[PBE] AlScY₂N₄ (R3m), neutral point defect V_Sc, 32-atom supercell (remark: doubtful: the moment doesn't fit the electron count, so bands are partly filled on this k-mesh): net spin magnetisation per cell = 2.199 μB, largest local magnetic moment (spin contribution) = 0.270 μB
[PBE] BiSr₂Cs₅Sb₂ (I4mm): formation enthalpy = -0.56 eV per atom
[PBE+rVV10L] (001) alpha-Fe surface, film thickness 4.3 Å: computed VBM–CBM gap = 0.00 eV [experimental value: bulk Fe (Im-3m): band gap = 0 eV (a metal, no gap)]
[PBEsol] GaN: mean atomic volume = 11.8 Å³/atom [experimental value: volume = 11.52 Å³/atom (diffraction)]